Computed values

| Crystal | Symmetry | System | Theory | Volume [Å³/atom] | experimental value |
|---|---|---|---|---|---|
| V2Ti2ZrN5 | Immm, no. 71 | biaxial ε∥ = +1%, (001) plane | GFN1-xTB (tight binding) | 9.0 | - |
| Ti3VSi2Ge2 | Pm, no. 6 | biaxial ε∥ = +1.2%, (010) plane | SevenNet-0 (machine-learned potential) | 15.2 | - |
| MgCd2Se3 | P3m1, no. 156 | uniaxial strain ∥ [1-100]: +1.5% | PET-OMAD-S (machine-learned potential) | 27.6 | - |
| W4MoCAs4 | P3m1 | - | GGA-PBE | 15.0 | - |
| SnAgNi2 | Fm-3m, no. 225 | biaxial ε∥ = +1.2%, (110) plane | GGA-PBEsol | 14.3 | - |
| V3Ta3B8 | Cm, no. 8 | - | r²SCAN | 9.5 | - |
| PbSnGe2 | P-4m2, no. 115 | biaxial ε∥ = -1%, (110) plane | GGA-PBEsol | 29.6 | - |
| CuSiO3 (copper(II) metasilicate) | Pmn21, no. 31 | at 1.5 GPa | LDA | 11.0 | CuSiO3 (R-3) at ambient pressure: volume 15.50 Å³/atom (diffraction) |
| GeSe (germanium(II) selenide) | Cmcm, no. 63 | - | rev-vdW-DF2 | 23.0 | GeSe (Pnma): volume 22.91 Å³/atom (diffraction) |
| ordered In0.5Ga0.5S0.5Se0.5 | P3m1, no. 156 | biaxial ε∥ = +3%, (0001) plane | PET-OMat-S+D3(BJ) (machine-learned potential) | 26.4 | - |
| Fe2Co2PtNi | P4mm | -1.2% biaxial strain in the (001) plane | MACE-MPA-0 (machine-learned potential) | 12.2 | - |
| OsCrO6 | P4/mbm, no. 127 | - | r²SCAN | 11.9 | - |